Task: estimate the PBEsol result for RhPt3 (space group Pm-3m) ((001) biaxial strain, ε = -1.2%).
Answer: V/N 14.5 A^3/atom

Q: What does MACE-MPA-0 (machine-learned potential) give for CaRhSe3 (space group Cmcm) (+2% biaxial strain in the (001) plane)?
A: The V/N is 22.1 A^3/atom.

Task: estimate the PBEsol result for BaLi2Pd (space group Cmcm).
Answer: V/N 24.3 A^3/atom

Task: estimate the SCAN+rVV10 result for antiperovskite Ti3AlN ((111) biaxial strain, ε = -3%).
Answer: V/N 13.5 A^3/atom

Task: estimate the r2SCAN result for HfAu5Zn4 (space group P4/mmm).
Answer: V/N 16.3 A^3/atom

Task: estimate the rVV10 result for SnHfMoS6 (space group P3m1) (6 GPa).
Answer: V/N 19.4 A^3/atom

Q: What does HSE06 give for Mg2Pt9Au (space group P4/mmm)?
A: The V/N is 15.3 A^3/atom.

Task: estimate the vdW-DF2 result for TiCoFe4 (space group F-43m) (remark: doubtful).
Answer: V/N 12.8 A^3/atom

Task: estimate the HSE06+D3 result for gallium(II) sulfide (GaS) (space group R-3m) (2 GPa).
Answer: V/N 20.6 A^3/atom
In the lab, GaS (P63/mmc) at ambient pressure shows a volume of 21.57 Å³/atom (diffraction).

Task: estimate the MACE-MPA-0 (machine-learned potential) result for MoCu3 (space group P6_3/mmc).
Answer: V/N 13.1 A^3/atom

Task: estimate the r2SCAN result for TiFe6Ge4Si2 (space group P6/mmm) (-1.5% uniaxial strain along [1-100]) (remark: doubtful: this method may have relaxed the cell to another structure than the given one).
Answer: V/N 13.0 A^3/atom

Q: What does r2SCAN+D3(BJ) give for hexachlorobenzene (C6Cl6)?
A: The V/N is 18.9 A^3/atom.

Q: What does WC give for LaZnSi (space group P-6m2)?
A: The V/N is 21.8 A^3/atom.

Q: What does BEEF-vdW give for niobium gallium carbide MAX phase (space group P6_3/mmc) (ε_[0001] = +1%, uniaxial)?
A: The V/N is 14.7 A^3/atom.

Task: estimate the r2SCAN result for NiAuAgIn2 (space group P3m1) (-3% uniaxial strain along [11-20]).
Answer: V/N 19.0 A^3/atom

Q: What does LAK give for Cu2MoO4 (space group Fd-3m)?
A: The V/N is 11.8 A^3/atom.

Q: What does r2SCAN give for CaCrCoC2 (space group I-4m2) (120° spin spiral) (remark: doubtful)?
A: The V/N is 12.3 A^3/atom.

Task: estimate the rev-vdW-DF2 result for SiNH6F (space group R3m).
Answer: V/N 10.2 A^3/atom

Task: estimate the PBEsol+D3 result for Cd3Zn2S3Te2 (space group I-4m2).
Answer: V/N 25.6 A^3/atom

Q: What does CHGNet 0.3.0+D3(BJ) (machine-learned potential) give for C6H10N2O4 (space group Ibam)?
A: The V/N is 7.9 A^3/atom.
As measured, it has a volume of 8.17 Å³/atom (293 K, diffraction).

Q: What does LDA give for CaB2O4 (space group Cccm)?
A: The V/N is 9.2 A^3/atom.
In the lab, CaB2O4 (Pccn) shows a volume of 10.35 Å³/atom (diffraction).

Q: What does HSE06 give for Ca3ZnO (space group Pm-3m) ((110) biaxial strain, ε = +1%)?
A: The V/N is 23.0 A^3/atom.

Task: estimate the PBEsol result for Pb7SSe5Te (space group R3m).
Answer: V/N 28.7 A^3/atom

Q: What does PET-MAD-S 1.6 (machine-learned potential) give for TiAl4 (space group I4/m)?
A: The V/N is 16.0 A^3/atom.